Relaxed structures from a DFT study of Br on Te's site in Bi2Te3 (R-3m)

They can include metastable forms and reference structures, such as a clean host or a free molecule. Learned potentials proposed many of the starting structures, and made any amorphous part.

A periodic cell (Bi20BrTe29, charge +1), relaxed in r2SCAN+rVV10:
50
Lattice="-10.9873 3.8061 0 -2.1975 6.3435 -10.4599 -2.1975 -8.8809 -10.4599" pbc="T T T"
Bi -8.786 -0.004 -18.901
Bi -13.17 -0.03 -18.803
Te -11.033 -1.295 -17.145
Te -6.625 -1.304 -17.134
Te -13.21 2.498 -17.078
Te -8.812 2.484 -17.13
Te -13.163 -2.472 -14.3
Te -4.385 -2.484 -14.264
Te -10.958 1.328 -14.265
Te -6.588 1.299 -14.26
Te -13.169 5.129 -14.276
Te -8.773 -2.502 -14.218
Bi -10.955 -3.76 -12.575
Bi -13.198 7.571 -12.589
Bi -6.568 -3.794 -12.482
Bi -13.176 0.034 -12.528
Bi -8.799 0.04 -12.499
Bi -4.409 0.012 -12.51
Bi -10.973 3.825 -12.509
Bi -6.574 3.827 -12.539
Br -13.178 -5.063 -10.467
Te -8.808 -5.066 -10.457
Te -4.375 -5.089 -10.464
Te -10.999 -1.268 -10.461
Te -6.597 -1.279 -10.46
Te -2.198 -1.27 -10.466
Te -8.784 2.547 -10.47
Te -4.382 2.539 -10.476
Te -6.576 6.333 -10.467
Te -11.009 6.359 -10.467
Bi -8.819 5.065 -8.454
Bi -8.805 -2.563 -8.392
Bi -4.41 -2.559 -8.419
Bi -6.585 1.224 -8.426
Bi -2.207 1.24 -8.394
Bi -10.975 1.256 -8.42
Bi -4.434 5.032 -8.361
Bi -2.187 -6.306 -8.346
Te -2.213 -3.864 -6.655
Te -4.423 -0.059 -6.661
Te -8.794 -0.028 -6.669
Te -11.001 3.752 -6.664
Te -6.613 3.772 -6.717
Te -2.222 3.739 -6.63
Te -2.174 -1.23 -3.854
Te -6.571 -1.221 -3.801
Te -8.757 2.573 -3.799
Te -4.35 2.565 -3.788
Bi -2.214 1.299 -2.126
Bi -6.601 1.268 -2.039

A periodic cell (Bi20BrTe29, charge -1), relaxed in r2SCAN+rVV10:
50
Lattice="-10.9873 3.8061 0 -2.1975 6.3435 -10.4599 -2.1975 -8.8809 -10.4599" pbc="T T T"
Bi -8.813 -0.046 -18.858
Bi -13.531 0.421 -18.788
Te -10.97 -1.322 -17.141
Te -6.596 -1.348 -17.108
Te -8.758 2.456 -17.08
Te -13.054 2.555 -16.778
Te -13.143 -2.45 -14.334
Te -13.183 5.034 -14.337
Te -4.395 -2.56 -14.187
Te -8.708 -2.544 -14.179
Te -10.924 1.278 -14.184
Te -6.585 1.265 -14.243
Bi -13.259 7.584 -12.739
Bi -10.938 -3.758 -12.615
Bi -13.167 -0.028 -12.458
Bi -4.394 -0.017 -12.51
Bi -6.624 3.806 -12.544
Bi -10.993 3.856 -12.463
Bi -8.782 -0.015 -12.417
Bi -6.565 -3.862 -12.338
Te -8.801 2.554 -10.508
Te -4.405 2.558 -10.52
Te -6.595 6.389 -10.536
Te -11.087 6.455 -10.512
Te -4.289 -5.189 -10.424
Te -8.868 -5.075 -10.406
Te -10.991 -1.337 -10.4
Te -6.571 -1.315 -10.407
Te -2.192 -1.274 -10.438
Bi -6.592 1.264 -8.463
Bi -8.873 5.207 -8.491
Bi -4.318 -2.642 -8.35
Bi -11.042 1.22 -8.353
Bi -2.215 1.289 -8.45
Bi -4.446 5.067 -8.387
Bi -1.982 -6.855 -8.304
Bi -8.742 -2.55 -8.333
Te -6.658 3.815 -6.802
Te -8.777 -0.012 -6.652
Te -4.431 -0.008 -6.703
Te -11.02 3.84 -6.709
Te -2.285 3.811 -6.658
Te -2.187 -3.855 -6.629
Te -2.253 -1.237 -3.966
Te -8.785 2.592 -3.877
Te -6.606 -1.214 -3.81
Te -4.457 2.627 -3.827
Bi -2.276 1.295 -2.255
Bi -6.648 1.284 -2.057
Br -0.156 -0.132 -0.513

A periodic cell (Bi20BrTe29, charge +1), relaxed in r2SCAN+rVV10:
50
Lattice="-10.9873 3.8061 0 -2.1975 6.3435 -10.4599 -2.1975 -8.8809 -10.4599" pbc="T T T"
Bi -8.793 -0.058 -18.871
Bi -13.235 -0.06 -18.848
Te -11.012 -1.322 -17.126
Te -6.59 -1.313 -17.11
Te -13.208 2.487 -17.145
Te -8.801 2.47 -17.104
Te -13.178 -2.474 -14.276
Te -8.761 -2.505 -14.266
Te -10.98 1.296 -14.258
Te -6.537 1.31 -14.26
Te -13.174 5.106 -14.271
Br -4.381 -2.514 -14.031
Bi -11.006 -3.804 -12.576
Bi -6.606 3.838 -12.557
Bi -13.159 7.65 -12.57
Bi -8.758 0.023 -12.546
Bi -10.98 3.818 -12.534
Bi -6.687 -3.857 -12.415
Bi -13.09 -0.043 -12.408
Bi -4.373 0.152 -12.387
Te -8.781 -5.069 -10.515
Te -4.403 -5.084 -10.46
Te -11.002 -1.255 -10.519
Te -6.59 -1.249 -10.457
Te -8.785 2.537 -10.476
Te -4.384 2.522 -10.517
Te -6.595 6.341 -10.476
Te -10.988 6.351 -10.482
Te -13.178 2.545 -10.447
Bi -2.188 -6.359 -8.433
Bi -4.39 -2.559 -8.406
Bi -6.606 1.244 -8.406
Bi -2.197 1.245 -8.387
Bi -10.985 1.266 -8.404
Bi -8.794 5.052 -8.432
Bi -4.407 5.111 -8.379
Bi -8.745 -2.574 -8.323
Te -2.212 -3.855 -6.672
Te -4.415 -0.041 -6.658
Te -11.006 3.764 -6.661
Te -6.61 3.774 -6.673
Te -8.809 -0.042 -6.645
Te -2.239 3.789 -6.637
Te -8.756 2.578 -3.853
Te -6.586 -1.238 -3.841
Te -2.18 -1.216 -3.834
Te -4.38 2.595 -3.801
Bi -6.601 1.261 -2.09
Bi -2.196 1.282 -2.075
Te -10.982 3.796 -0.023

A periodic cell (Bi20BrTe29, charge -1), relaxed in r2SCAN+rVV10:
50
Lattice="-10.9873 3.8061 0 -2.1975 6.3435 -10.4599 -2.1975 -8.8809 -10.4599" pbc="T T T"
Te -15.376 1.282 -20.897
Bi -8.73 -0.076 -18.823
Bi -13.193 -0.009 -18.814
Te -6.574 -1.355 -17.15
Te -11.004 -1.298 -17.085
Te -13.151 2.512 -17.134
Br -4.4 -2.987 -14.387
Te -8.773 5.109 -14.253
Te -13.153 -2.466 -14.219
Te -8.752 -2.491 -14.243
Te -10.959 1.308 -14.243
Te -6.511 1.28 -14.243
Te -13.191 5.11 -14.235
Bi -4.358 -0.066 -12.595
Bi -10.988 -3.795 -12.522
Bi -6.634 -3.844 -12.461
Bi -8.739 0.03 -12.509
Bi -10.996 3.826 -12.503
Bi -6.573 3.817 -12.52
Bi -13.175 7.639 -12.506
Bi -13.145 0.056 -12.44
Te -8.75 -5.058 -10.505
Te -11.014 -1.221 -10.505
Te -4.387 2.444 -10.513
Te -8.782 2.564 -10.455
Te -4.384 -5.063 -10.443
Te -6.552 -1.201 -10.449
Te -2.195 -1.227 -10.426
Te -10.991 6.343 -10.448
Te -6.571 6.337 -10.447
Bi -4.361 4.899 -8.474
Bi -2.197 -6.384 -8.398
Bi -8.735 -2.517 -8.375
Bi -4.384 -2.545 -8.382
Bi -11.011 1.291 -8.407
Bi -6.579 1.274 -8.401
Bi -2.23 1.289 -8.398
Bi -8.777 5.063 -8.372
Te -6.589 -3.834 -6.652
Te -8.813 -0.013 -6.663
Te -4.413 -0.01 -6.657
Te -11.015 3.792 -6.652
Te -2.219 -3.82 -6.65
Te -6.607 3.815 -6.614
Te -2.185 3.79 -6.604
Te -2.164 -1.209 -3.791
Te -8.766 2.57 -3.788
Te -4.394 2.566 -3.764
Bi -6.592 1.253 -2.019
Bi -2.18 1.302 -2.032

A periodic cell (Bi20BrTe29, atomic moments summing to 0.7 μB), relaxed in r2SCAN+rVV10 with forces of up to 0.11 eV/Å left:
50
Lattice="-10.9873 3.8061 0 -2.1975 6.3435 -10.4599 -2.1975 -8.8809 -10.4599" pbc="T T T"
Bi -8.749 -0.065 -18.834
Bi -13.203 -0.042 -18.83
Te -10.997 -1.318 -17.105
Te -6.579 -1.319 -17.119
Te -13.179 2.491 -17.13
Te -8.786 2.497 -17.102
Te -8.745 -2.504 -14.254
Te -6.536 1.313 -14.261
Te -13.168 5.124 -14.262
Br -4.393 -2.757 -14.171
Te -13.157 -2.492 -14.248
Te -10.969 1.294 -14.25
Bi -10.977 -3.808 -12.539
Bi -8.748 0.022 -12.523
Bi -4.372 0.088 -12.506
Bi -10.991 3.813 -12.52
Bi -6.592 3.834 -12.536
Bi -13.161 7.651 -12.527
Bi -6.655 -3.866 -12.433
Bi -13.103 -0.041 -12.429
Te -13.17 -5.072 -10.454
Te -8.765 -5.072 -10.501
Te -10.997 -1.248 -10.508
Te -6.57 -1.238 -10.46
Te -8.782 2.548 -10.469
Te -4.385 2.506 -10.501
Te -10.985 6.342 -10.461
Te -6.572 6.337 -10.45
Te -4.387 -5.081 -10.444
Te -2.197 -1.252 -10.446
Bi -2.19 -6.373 -8.4
Bi -4.381 -2.551 -8.398
Bi -10.997 1.275 -8.411
Bi -6.594 1.253 -8.403
Bi -2.207 1.268 -8.384
Bi -4.368 4.996 -8.414
Bi -8.777 5.052 -8.403
Bi -8.735 -2.553 -8.336
Te -2.209 -3.828 -6.657
Te -8.81 -0.026 -6.651
Te -4.415 -0.026 -6.655
Te -11.002 3.771 -6.657
Te -6.601 3.779 -6.645
Te -2.194 3.783 -6.601
Te -6.583 -1.239 -3.817
Te -2.167 -1.211 -3.811
Te -8.753 2.572 -3.814
Te -4.382 2.57 -3.78
Bi -6.593 1.251 -2.05
Bi -2.187 1.281 -2.044

A periodic cell (Bi38BrTe56, charge +1), relaxed in r2SCAN+rVV10:
95
Lattice="-4.3949 10.1496 -10.4599 -15.3822 3.8061 0 -4.3949 12.687 10.4599" pbc="T T T"
Bi -17.545 12.665 -8.367
Bi -13.178 12.709 -8.446
Bi -8.788 12.68 -8.419
Te -4.4 7.601 -6.692
Te -15.403 11.428 -6.718
Te -11.005 11.426 -6.717
Te -6.603 11.425 -6.687
Te -17.576 15.231 -6.693
Te -13.187 15.228 -6.71
Te -8.788 15.232 -6.716
Te -4.4 10.148 -3.755
Te -13.186 10.156 -3.753
Te -15.383 13.963 -3.754
Te -10.981 13.967 -3.751
Te -17.579 17.759 -3.752
Te -13.185 17.761 -3.754
Te -10.992 6.337 -3.744
Te -6.593 6.334 -3.739
Te -17.579 10.153 -3.747
Te -8.797 10.151 -3.747
Te -6.597 13.966 -3.743
Te -8.789 17.783 -3.74
Bi -13.14 5.102 -2.095
Bi -8.789 20.257 -2.089
Bi -8.77 5.058 -2.008
Bi -4.379 5.101 -2.016
Bi -15.379 8.885 -2.032
Bi -10.988 8.905 -2.01
Bi -6.6 8.888 -2.038
Bi -17.573 12.696 -2.036
Bi -13.186 12.69 -2.049
Bi -8.784 12.7 -2.036
Bi -19.775 16.485 -2.04
Bi -15.384 16.499 -2.037
Bi -11.007 16.491 -2.015
Bi -6.573 16.493 -2.006
Bi -17.575 20.295 -2.043
Bi -13.185 20.295 -2.035
Br 0 0.001 -0.001
Te -11.005 3.805 -0.002
Te -6.595 3.806 0.005
Te -2.194 3.794 0
Te -13.194 7.599 -0.003
Te -8.795 7.611 -0.003
Te -4.394 7.61 -0.003
Te -15.378 11.422 -0.008
Te -10.99 11.417 -0.001
Te -6.592 11.416 0
Te -17.58 15.228 -0.001
Te -13.181 15.229 -0.001
Te -8.794 15.223 0.006
Te -19.779 19.034 0.001
Te -15.378 19.033 0.001
Te -10.978 19.045 0.002
Te -17.578 22.838 -0.005
Te -13.167 22.839 0.001
Te -21.978 22.85 0
Bi -10.987 6.349 2.034
Bi -6.597 6.349 2.042
Bi -8.788 10.146 2.035
Bi -17.599 10.152 2.005
Bi -13.164 10.154 2.012
Bi -4.397 10.159 2.039
Bi -15.388 13.945 2.034
Bi -6.599 13.949 2.034
Bi -10.986 13.956 2.048
Bi -13.184 17.74 2.008
Bi -17.572 17.757 2.037
Bi -8.793 17.759 2.031
Bi -19.793 21.544 2.016
Bi -15.403 21.586 2.007
Bi -15.383 6.386 2.088
Bi -11.032 21.542 2.094
Te -15.382 8.861 3.737
Te -17.574 12.678 3.743
Te -13.191 12.677 3.75
Te -15.374 16.493 3.745
Te -6.594 16.491 3.746
Te -17.579 20.31 3.738
Te -13.18 20.307 3.743
Te -10.986 8.884 3.751
Te -6.594 8.886 3.752
Te -8.789 12.683 3.754
Te -19.773 16.496 3.752
Te -10.987 16.489 3.751
Te -15.383 11.413 6.715
Te -10.985 11.416 6.709
Te -6.596 11.413 6.692
Te -17.57 15.22 6.688
Te -13.168 15.218 6.715
Te -8.769 15.217 6.718
Te -19.773 19.043 6.691
Bi -10.995 13.936 8.445
Bi -15.384 13.964 8.418
Bi -6.628 13.98 8.366

A periodic cell (Bi20BrTe29, net moment 1 μB), relaxed in HSE06:
50
Lattice="-10.9873 3.8061 0 -2.1975 6.3435 -10.4599 -2.1975 -8.8809 -10.4599" pbc="T T T"
Bi -8.791 -0.004 -18.908
Bi -13.192 -0.02 -18.796
Te -11.026 -1.306 -17.197
Te -6.627 -1.309 -17.168
Te -13.206 2.502 -17.094
Te -13.171 -2.491 -14.275
Te -8.778 -2.518 -14.172
Te -4.4 -2.514 -14.222
Te -10.981 1.306 -14.234
Te -6.6 1.291 -14.239
Te -13.187 5.102 -14.247
Te -8.79 5.109 -14.236
Bi -10.966 -3.771 -12.575
Bi -13.226 7.598 -12.602
Bi -13.197 0.018 -12.517
Bi -8.82 0.023 -12.491
Bi -4.422 0.011 -12.507
Bi -11.003 3.821 -12.509
Bi -6.603 3.813 -12.534
Bi -6.58 -3.809 -12.445
Te -8.831 -5.08 -10.454
Te -4.379 -5.106 -10.464
Te -11.005 -1.276 -10.456
Te -6.612 -1.284 -10.457
Te -2.209 -1.274 -10.47
Te -8.793 2.541 -10.484
Te -4.399 2.534 -10.483
Te -6.574 6.336 -10.486
Te -11.027 6.362 -10.475
Bi -8.824 5.065 -8.493
Bi -8.802 -2.557 -8.406
Bi -4.402 -2.563 -8.433
Bi -10.983 1.246 -8.432
Bi -6.586 1.233 -8.45
Bi -2.207 1.24 -8.421
Bi -4.439 5.027 -8.366
Bi -2.178 -6.343 -8.337
Te -6.625 3.776 -6.768
Te -6.616 -3.852 -6.703
Te -2.217 -3.845 -6.693
Te -8.805 -0.035 -6.701
Te -4.424 -0.05 -6.706
Te -2.234 3.748 -6.664
Te -11.005 3.77 -6.715
Te -2.197 -1.247 -3.845
Te -8.777 2.566 -3.772
Te -4.38 2.564 -3.743
Bi -2.213 1.276 -2.143
Bi -6.612 1.263 -2.031
Br -0.014 -0.008 -0.025

A periodic cell (Bi20BrTe29, net moment 1 μB), relaxed in DD-RSH-CAM:
50
Lattice="-10.9873 3.8061 0 -2.1975 6.3435 -10.4599 -2.1975 -8.8809 -10.4599" pbc="T T T"
Bi -8.796 -0.004 -18.898
Bi -13.199 -0.012 -18.794
Te -11.028 -1.315 -17.168
Te -6.63 -1.311 -17.143
Te -13.215 2.501 -17.06
Te -13.18 -2.482 -14.309
Te -4.396 -2.516 -14.255
Te -10.977 1.31 -14.264
Te -6.597 1.298 -14.272
Te -13.188 5.11 -14.277
Te -8.786 5.113 -14.269
Te -8.761 -2.518 -14.188
Bi -10.975 -3.773 -12.58
Bi -13.225 7.611 -12.6
Bi -13.193 0.02 -12.525
Bi -8.814 0.022 -12.5
Bi -4.418 0.007 -12.52
Bi -11.002 3.821 -12.522
Bi -6.6 3.816 -12.545
Bi -6.574 -3.812 -12.448
Te -8.835 -5.078 -10.454
Te -4.37 -5.111 -10.461
Te -11.006 -1.275 -10.454
Te -6.613 -1.283 -10.456
Te -2.209 -1.273 -10.47
Te -8.79 2.542 -10.485
Te -4.399 2.533 -10.484
Te -6.569 6.335 -10.484
Te -11.035 6.365 -10.477
Bi -8.827 5.068 -8.488
Bi -8.807 -2.56 -8.394
Bi -4.402 -2.564 -8.421
Bi -6.593 1.234 -8.439
Bi -2.209 1.24 -8.411
Bi -10.99 1.25 -8.417
Bi -4.428 5.03 -8.362
Bi -2.178 -6.354 -8.338
Te -6.642 3.775 -6.751
Te -6.617 -3.856 -6.672
Te -2.219 -3.858 -6.666
Te -4.429 -0.054 -6.676
Te -8.811 -0.041 -6.668
Te -11.008 3.774 -6.682
Te -2.227 3.741 -6.628
Te -2.191 -1.247 -3.883
Te -8.772 2.569 -3.796
Te -4.377 2.569 -3.772
Bi -2.206 1.266 -2.145
Bi -6.607 1.262 -2.039
Br -0.014 -0.006 -0.031

A periodic cell (Bi20BrTe29, charge +1), relaxed in HSE06:
50
Lattice="-10.9873 3.8061 0 -2.1975 6.3435 -10.4599 -2.1975 -8.8809 -10.4599" pbc="T T T"
Bi -8.784 -0.007 -18.915
Bi -13.169 -0.032 -18.819
Te -11.029 -1.29 -17.18
Te -6.62 -1.298 -17.168
Te -13.205 2.505 -17.118
Te -13.166 -2.48 -14.264
Te -8.776 -2.506 -14.182
Te -4.39 -2.491 -14.225
Te -10.964 1.322 -14.231
Te -6.591 1.294 -14.225
Te -13.172 5.121 -14.24
Te -8.771 5.119 -14.225
Bi -10.956 -3.76 -12.561
Bi -13.199 7.571 -12.574
Bi -6.57 -3.793 -12.466
Bi -13.177 0.033 -12.513
Bi -8.801 0.043 -12.485
Bi -4.41 0.014 -12.494
Bi -10.973 3.826 -12.495
Bi -6.576 3.828 -12.523
Br -13.178 -5.063 -10.467
Te -8.808 -5.066 -10.457
Te -4.375 -5.088 -10.463
Te -10.999 -1.27 -10.461
Te -6.597 -1.28 -10.46
Te -2.198 -1.27 -10.466
Te -8.784 2.547 -10.47
Te -4.383 2.541 -10.475
Te -6.576 6.333 -10.467
Te -11.009 6.357 -10.468
Bi -8.816 5.064 -8.47
Bi -2.187 -6.306 -8.36
Bi -8.802 -2.564 -8.408
Bi -4.41 -2.56 -8.433
Bi -6.582 1.22 -8.441
Bi -2.206 1.24 -8.409
Bi -10.974 1.254 -8.436
Bi -4.433 5.031 -8.375
Te -6.609 3.776 -6.753
Te -6.611 -3.855 -6.707
Te -2.21 -3.856 -6.691
Te -4.418 -0.054 -6.695
Te -8.79 -0.023 -6.704
Te -2.219 3.747 -6.666
Te -10.996 3.759 -6.704
Te -2.179 -1.237 -3.815
Te -8.762 2.567 -3.765
Te -4.354 2.56 -3.753
Bi -2.215 1.302 -2.111
Bi -6.603 1.271 -2.025

A periodic cell (Bi20BrTe29, atomic moments summing to 0.6 μB), relaxed in HSE06:
50
Lattice="-10.9873 3.8061 0 -2.1975 6.3435 -10.4599 -2.1975 -8.8809 -10.4599" pbc="T T T"
Bi -8.792 -0.004 -18.914
Bi -13.186 -0.025 -18.802
Te -11.026 -1.306 -17.203
Te -6.627 -1.307 -17.177
Te -13.207 2.5 -17.102
Te -13.17 -2.491 -14.266
Te -8.777 -2.515 -14.168
Te -4.401 -2.511 -14.217
Te -10.983 1.308 -14.224
Te -6.601 1.289 -14.23
Te -13.188 5.104 -14.24
Te -8.79 5.11 -14.229
Bi -10.961 -3.767 -12.57
Bi -13.225 7.594 -12.597
Bi -13.198 0.019 -12.512
Bi -8.821 0.025 -12.485
Bi -4.422 0.011 -12.501
Bi -11.003 3.823 -12.502
Bi -6.604 3.813 -12.528
Bi -6.58 -3.807 -12.44
Te -8.831 -5.08 -10.455
Te -4.379 -5.105 -10.464
Te -11.005 -1.277 -10.455
Te -6.613 -1.284 -10.457
Te -2.209 -1.275 -10.469
Te -8.792 2.541 -10.485
Te -4.398 2.533 -10.484
Te -6.574 6.336 -10.485
Te -11.028 6.361 -10.475
Bi -6.585 1.231 -8.456
Bi -8.824 5.064 -8.499
Bi -8.802 -2.558 -8.412
Bi -4.404 -2.564 -8.439
Bi -10.983 1.243 -8.438
Bi -2.208 1.238 -8.427
Bi -4.443 5.024 -8.37
Bi -2.178 -6.337 -8.341
Te -6.625 3.774 -6.772
Te -6.616 -3.852 -6.71
Te -2.219 -3.846 -6.699
Te -4.423 -0.051 -6.713
Te -8.804 -0.036 -6.708
Te -2.232 3.748 -6.675
Te -11.005 3.767 -6.725
Te -2.195 -1.246 -3.835
Te -8.777 2.566 -3.762
Te -4.379 2.566 -3.737
Bi -2.217 1.281 -2.139
Bi -6.611 1.263 -2.026
Br -0.014 -0.007 -0.025

A periodic cell (Bi20BrTe29, charge -1), relaxed in HSE06:
50
Lattice="-10.9873 3.8061 0 -2.1975 6.3435 -10.4599 -2.1975 -8.8809 -10.4599" pbc="T T T"
Bi -8.814 -0.054 -18.862
Bi -13.54 0.439 -18.784
Te -10.947 -1.342 -17.17
Te -6.588 -1.362 -17.144
Te -8.752 2.457 -17.115
Te -13.054 2.566 -16.8
Te -13.147 -2.446 -14.309
Te -13.189 5.027 -14.317
Te -4.384 -2.557 -14.158
Te -10.938 1.294 -14.158
Te -6.595 1.268 -14.208
Te -8.808 5.134 -14.234
Te -8.71 -2.539 -14.129
Bi -13.262 7.576 -12.738
Bi -10.939 -3.755 -12.615
Bi -4.398 -0.016 -12.508
Bi -6.625 3.81 -12.534
Bi -10.993 3.858 -12.454
Bi -13.168 -0.028 -12.449
Bi -8.8 0 -12.412
Bi -6.563 -3.852 -12.333
Te -4.406 2.55 -10.523
Te -8.796 2.552 -10.516
Te -11.078 6.444 -10.51
Te -6.6 6.39 -10.537
Te -4.299 -5.178 -10.434
Te -8.863 -5.072 -10.408
Te -10.987 -1.338 -10.403
Te -6.579 -1.311 -10.414
Te -13.178 2.537 -10.44
Bi -6.585 1.252 -8.471
Bi -2.212 1.287 -8.454
Bi -8.872 5.201 -8.492
Bi -4.309 -2.642 -8.356
Bi -11.045 1.22 -8.362
Bi -4.457 5.053 -8.391
Bi -1.974 -6.864 -8.301
Bi -8.738 -2.554 -8.344
Te -6.656 3.801 -6.846
Te -8.774 -0.017 -6.685
Te -4.421 -0.007 -6.73
Te -11.023 3.842 -6.736
Te -2.292 3.819 -6.688
Te -2.178 -3.816 -6.636
Te -2.258 -1.242 -3.949
Te -8.784 2.581 -3.845
Te -4.453 2.629 -3.783
Bi -2.277 1.29 -2.246
Bi -6.648 1.284 -2.047
Br -0.16 -0.139 -0.523

A periodic cell (Bi20BrTe29, charge +1), relaxed in DD-RSH-CAM:
50
Lattice="-10.9873 3.8061 0 -2.1975 6.3435 -10.4599 -2.1975 -8.8809 -10.4599" pbc="T T T"
Bi -8.787 -0.002 -18.908
Bi -13.167 -0.034 -18.808
Te -11.035 -1.296 -17.158
Te -6.625 -1.305 -17.148
Te -13.206 2.501 -17.094
Te -13.159 -2.475 -14.286
Te -10.963 1.325 -14.253
Te -13.169 5.133 -14.262
Te -8.781 -2.51 -14.205
Te -4.387 -2.487 -14.249
Te -6.588 1.296 -14.246
Te -8.772 5.124 -14.248
Bi -10.951 -3.759 -12.566
Bi -13.197 7.57 -12.584
Bi -6.568 -3.793 -12.47
Bi -13.175 0.033 -12.519
Bi -8.803 0.042 -12.494
Bi -4.409 0.013 -12.5
Bi -10.972 3.826 -12.499
Bi -6.58 3.828 -12.53
Br -13.182 -5.068 -10.467
Te -8.809 -5.067 -10.458
Te -4.379 -5.089 -10.466
Te -10.998 -1.27 -10.459
Te -6.595 -1.278 -10.459
Te -2.198 -1.27 -10.466
Te -8.787 2.545 -10.471
Te -4.383 2.54 -10.475
Te -6.574 6.336 -10.469
Te -11.005 6.358 -10.466
Bi -8.817 5.062 -8.465
Bi -8.802 -2.565 -8.401
Bi -4.41 -2.561 -8.429
Bi -6.582 1.226 -8.433
Bi -2.207 1.239 -8.404
Bi -10.974 1.255 -8.43
Bi -4.436 5.029 -8.366
Bi -2.187 -6.305 -8.349
Te -6.612 -3.854 -6.683
Te -2.211 -3.866 -6.669
Te -4.421 -0.058 -6.676
Te -8.793 -0.028 -6.686
Te -10.997 3.755 -6.682
Te -6.602 3.782 -6.727
Te -2.224 3.743 -6.644
Te -2.177 -1.233 -3.835
Te -8.758 2.573 -3.787
Te -4.349 2.563 -3.774
Bi -2.216 1.305 -2.124
Bi -6.6 1.27 -2.028

A periodic cell (Bi20BrTe29, atomic moments summing to 0.7 μB), relaxed in DD-RSH-CAM:
50
Lattice="-10.9873 3.8061 0 -2.1975 6.3435 -10.4599 -2.1975 -8.8809 -10.4599" pbc="T T T"
Bi -8.793 -0.006 -18.907
Bi -13.194 -0.021 -18.798
Te -11.029 -1.309 -17.184
Te -6.627 -1.311 -17.155
Te -13.21 2.499 -17.08
Te -13.17 -2.487 -14.291
Te -6.6 1.295 -14.253
Te -13.186 5.108 -14.261
Te -8.775 -2.516 -14.184
Te -4.398 -2.511 -14.236
Te -10.98 1.31 -14.247
Te -8.789 5.111 -14.25
Bi -10.966 -3.77 -12.575
Bi -13.224 7.601 -12.599
Bi -13.196 0.019 -12.518
Bi -8.817 0.024 -12.492
Bi -4.42 0.012 -12.509
Bi -11.002 3.823 -12.509
Bi -6.601 3.815 -12.533
Bi -6.579 -3.808 -12.445
Te -8.832 -5.08 -10.454
Te -4.378 -5.107 -10.464
Te -11.006 -1.276 -10.456
Te -6.612 -1.284 -10.456
Te -2.21 -1.274 -10.47
Te -8.792 2.541 -10.485
Te -4.399 2.535 -10.483
Te -6.573 6.336 -10.486
Te -11.028 6.363 -10.475
Bi -8.825 5.064 -8.494
Bi -8.804 -2.558 -8.406
Bi -4.403 -2.565 -8.433
Bi -10.985 1.245 -8.431
Bi -6.587 1.232 -8.449
Bi -2.209 1.24 -8.42
Bi -4.438 5.026 -8.366
Bi -2.179 -6.345 -8.339
Te -6.628 3.774 -6.757
Te -6.617 -3.854 -6.69
Te -2.219 -3.851 -6.679
Te -4.425 -0.053 -6.693
Te -8.806 -0.039 -6.686
Te -11.008 3.768 -6.701
Te -2.234 3.745 -6.648
Te -2.193 -1.244 -3.858
Te -8.777 2.569 -3.784
Te -4.377 2.566 -3.754
Bi -2.209 1.277 -2.142
Bi -6.611 1.263 -2.032
Br -0.014 -0.007 -0.025

A periodic cell (Bi20BrTe29, charge -1), relaxed in DD-RSH-CAM:
50
Lattice="-10.9873 3.8061 0 -2.1975 6.3435 -10.4599 -2.1975 -8.8809 -10.4599" pbc="T T T"
Bi -8.815 -0.051 -18.858
Bi -13.539 0.427 -18.785
Te -10.959 -1.338 -17.154
Te -6.589 -1.358 -17.124
Te -8.751 2.455 -17.093
Te -13.065 2.556 -16.788
Te -13.144 -2.444 -14.331
Te -13.188 5.035 -14.334
Te -4.383 -2.555 -14.176
Te -10.936 1.296 -14.176
Te -6.591 1.271 -14.228
Te -8.71 -2.538 -14.146
Bi -13.26 7.583 -12.738
Bi -10.939 -3.754 -12.619
Bi -13.166 -0.028 -12.455
Bi -4.395 -0.015 -12.511
Bi -6.623 3.811 -12.541
Bi -10.994 3.861 -12.458
Bi -8.795 -0.002 -12.416
Bi -6.562 -3.852 -12.336
Te -8.797 2.553 -10.514
Te -4.406 2.551 -10.521
Te -11.079 6.446 -10.512
Te -6.6 6.389 -10.536
Te -4.297 -5.181 -10.432
Te -8.864 -5.072 -10.408
Te -10.987 -1.34 -10.402
Te -6.576 -1.311 -10.412
Te -13.178 2.536 -10.439
Bi -6.588 1.252 -8.465
Bi -2.213 1.286 -8.451
Bi -8.876 5.2 -8.489
Bi -4.311 -2.643 -8.351
Bi -11.045 1.22 -8.355
Bi -4.451 5.055 -8.386
Bi -1.981 -6.859 -8.302
Bi -8.741 -2.555 -8.337
Te -6.662 3.801 -6.833
Te -8.775 -0.021 -6.662
Te -4.421 -0.011 -6.711
Te -11.026 3.842 -6.714
Te -2.288 3.812 -6.667
Te -2.18 -3.833 -6.62
Te -2.255 -1.242 -3.971
Te -8.784 2.588 -3.864
Te -6.611 -1.207 -3.795
Te -4.448 2.632 -3.802
Bi -2.272 1.289 -2.251
Bi -6.647 1.286 -2.054
Br -0.156 -0.132 -0.52
